Computed values

* Ag4Au7Zn intermetallic (P-1): r2SCAN electronic DOS at the Fermi energy 0.27 per eV per atom
* Cs2NiCrSe4 (cesium nickel chromium selenide) (C2/c): r2SCAN+rVV10 NN Cr–Se separation 2.29 Å, NN Ni–Se separation 2.33 Å, NN Cs–Se separation 3.55 Å
* RbAlThSe4 (P21/m): r2SCAN+rVV10 4p orbital population per Se atom (occupied states) 4.7, normalized first moment of the occupied Se 4p projected density of states about the VBM -2.04 eV
* Co5RhAl6 intermetallic (Cmmm): r2SCAN largest magnetic moment from the spin density integrated over an atomic sphere 0.72 μB
* GeSbTe3 (R-3): r2SCAN+rVV10 shifted to the HSE06 gap static index of refraction (electronic only) 4.37, high-frequency relative permittivity 19.1, n at 589 nm 4.70, long-wavelength birefringence 0.275, 589 nm birefringence 0.108, absorption threshold for vertical transitions at α = 1 μm⁻¹ 0.85 eV
* La6OsO12 (lanthanum osmium oxide) (R-3): r2SCAN NN Os–O separation 1.95 Å, NN La–O separation 2.33 Å
* NaSi6 (Cmcm): r2SCAN shear modulus 39.4 GPa, E-modulus 102 GPa, ν 0.29, theoretical density 2.39 g/cm^3, incompressibility K 81.6 GPa, universal anisotropy factor A_U 1.8; vs experiment: density 2.395 g/cm³, bulk modulus 87 GPa (powder, synchrotron X-ray diffraction in a diamond anvil cell)
* PrGa2Al2 intermetallic (I4/mmm): r2SCAN imaginary part of the interband dielectric function at 3 eV 18, imaginary part of the interband dielectric function at 5 eV 7.7
* PtGeTe (P213): HSE06 calculated E_g^dir 0.87 eV, calculated band-gap energy (incl. SOC) 0.51 eV, calculated direct gap E_g,dir with spin-orbit coupling included 0.83 eV
* Rb4Cd3Br10 (rubidium cadmium bromide) (I4/mmm): HSE06 calculated E_g^dir 2.94 eV, calculated band-gap energy (incl. SOC) 2.30 eV, calculated direct gap E_g,dir with spin-orbit coupling included 2.76 eV
* FeVSe2 (iron vanadium selenide) (P-4m2): r2SCAN+rVV10 volume-normalised absorption cross-section of a small spherical particle in water over 400–700 nm 9.8 μm²/μm³, volume-normalised absorption cross-section of a small spherical particle in water over 700–1350 nm 4.0 μm²/μm³
* LiRa4Bi3O12 (lithium radium bismuth oxide) (Im-3m): r2SCAN effective mass of electrons 0.32 m0
* NaFe3(PO4)3 (C2/c): r2SCAN+U formation enthalpy -2.22 eV per atom
* V5Fe6Ni (Immm): r2SCAN C44 105 GPa, C55 65.7 GPa, C66 109 GPa
* Ca9Sn5 intermetallic (R-3), 119Sn Mössbauer parameters: r2SCAN site-averaged isomer shift δ_IS (CaSnO3 or SnO2 reference) 1.85 mm/s
* C13H11BrO2 (P21): r2SCAN+rVV10 average QTAIM charge of C 0.14 e, average QTAIM charge of H 0.05 e, average QTAIM charge of O -1.18 e, average QTAIM charge of Br -0.11 e
* double perovskite Ba2ErRuO6: r2SCAN K/G 1.72, compressional wave velocity 6.09 km/s, transverse sound velocity 3.48 km/s, average sound speed v_avg 3.87 km/s, Debye temperature T_D 474 K, theoretical minimum κ_L 1.2 W/m·K
* CaLaAg4Si4 (calcium lanthanum silver silicide) (P4/mmm): r2SCAN B_0 91 GPa
* K2MoO3S (C2/m): r2SCAN electric field gradient V_zz at Mo 3.29 ×10²¹ V/m², Mo quadrupolar asymmetry parameter η_Q 0.05, magnitude of e²qQ/h at the Mo site 1.75 MHz, highest Mo NQR frequency 0.524 MHz, electric field gradient V_zz at S 4.75 ×10²¹ V/m², S quadrupolar asymmetry parameter η_Q 0.14
* Ti2VO6 (titanium vanadium oxide) (Pnnm): HSE06 largest absolute integrated magnetization in any V atomic sphere 0.76 μB
* C18H12Lu2O14 (P-1): r2SCAN+rVV10 C24 6.8 GPa, C25 -9.4 GPa, C26 -8.1 GPa, C34 23.1 GPa, C35 -13.4 GPa, C36 8.5 GPa
* CaNi4SbP2 (P4/mmm): r2SCAN total DOS at the Fermi energy calculated with SOC 0.65 per eV per atom
* Nb6V3Ni3C2 (niobium vanadium nickel carbide) (Imm2): r2SCAN unscreened plasma frequency 1.17 eV, root-mean-square Fermi velocity 1.11 ×10⁵ m/s, λ × ρ_0 43.2 ×10⁻¹⁶ Ω m², lowest plasma frequency ω_p 1.00 eV, Drude plasma energy (maximum over directions) 1.32 eV, figure of merit ρλ along the optimal transport axis 35.4 ×10⁻¹⁶ Ω m²
* Sc3TiRu4 intermetallic (P4/mmm): r2SCAN average Bader volume of Sc 9.9 Å^3, average Bader volume of Ti 9.5 Å^3, average Bader volume of Ru 21.7 Å^3